First-principles data

Task: estimate the SevenNet-0 (machine-learned potential) result for Bi4O4Se3 [No. 38].
Answer: volume 20.3 Å³/atom

Task: estimate the r²SCAN result for Al3AsGa2P4 [No. 44] (under an applied pressure of 8 GPa).
Answer: lowest optical phonon at the zone centre (negative if imaginary) 77.78 cm⁻¹

Q: What does r²SCAN give for Mg6AuAg [I4/mmm]?
A: The density of states within about 0.2 eV of the Fermi level is 0.290 states/eV per atom.

Q: What does HSE give for Ag2CoSnS4 (silver cobalt tin sulfide) [No. 121] (-1.6% biaxial strain parallel to (100))?
A: The highest zone-centre vibration of the computed cell is 358.8 cm⁻¹, the largest spin moment on one atom is 2.586 μB, the energy relative to the unstrained cell is 1.968 meV/atom and the mean in-plane stress, positive in tension is -0.853 GPa.

Task: estimate the HSE result for BaGeRhSi2 [No. 107].
Answer: volume 19.7 Å³/atom

Q: What does RPA@r²SCAN give for Sc2BiSe [R-3m] (remark: doubtful: it includes the strain energy of another functional's geometry)?
A: The formation energy is -1.24 eV/atom.

Q: What does PET-OMat-S (machine-learned potential) give for Cl2I4Rb2Sn [No. 12]?
A: The formation energy is -1.22 eV/atom.

Task: estimate the GGA-PBEsol result for NbHfCN [I-4m2].
Answer: density of states within about 0.2 eV of the Fermi level 0.292 states/eV per atom, shear modulus (Hill average) 194.2 GPa, Young's modulus (Hill average) 474.8 GPa, elastic constant C11 659.7 GPa, elastic constant C12 113.6 GPa and elastic constant C13 110.0 GPa

Task: estimate the HSE result for AlGa2NP2 [No. 119] (uniaxially strained by +3% along [001]).
Answer: theoretical band gap 1.29 eV

Task: estimate the GGA-PBEsol result for K2MnCl4Br2 [I4/mmm] (+2.4% biaxial strain in the (001) plane, other dimensions held) (remark: without LO-TO splitting).
Answer: highest zone-center phonon 342 cm-1

As measured, K2AuP (Cmcm) has a = 9.787, b = 7.395, c = 6.168 Å (diffraction, on the paper's own axes).
Task: estimate the GGA-PBEsol result for K2AuP (potassium gold phosphide) [No. 63].
Answer: lattice constant a 9.732 Å, lattice constant b 7.373 Å, lattice constant c 6.084 Å, density 4.658 g/cm³ and mean distance to the nearest neighbour 2.835 Å

Q: What does LDA give for ScIn2AlN4 (scandium indium aluminum nitride) [No. 166] (+3.6% biaxial strain parallel to (0001))?
A: The theoretical smallest direct gap is 1.747 eV.

Task: estimate the r²SCAN result for Hf2S2Se4Zr [No. 164].
Answer: hole mass (harmonic mean over directions) 0.287 m_e

Task: estimate the r²SCAN result for Nb6PtGa intermetallic [No. 200].
Answer: formation energy -0.36 eV/atom

Q: What does HSE give for Al3AsGaN3 [No. 8] (under an applied pressure of 6 GPa)?
A: The density of states within about 0.2 eV of the Fermi level is 0.030 states/eV per atom.

Experiment gives AlN (F-43m) a smallest direct gap of 5.93 eV (film, spectroscopic ellipsometry).
Q: What does HSE give for B1 AlN (-1.2% biaxial strain parallel to (001))?
A: The theoretical smallest direct gap is 7.390 eV.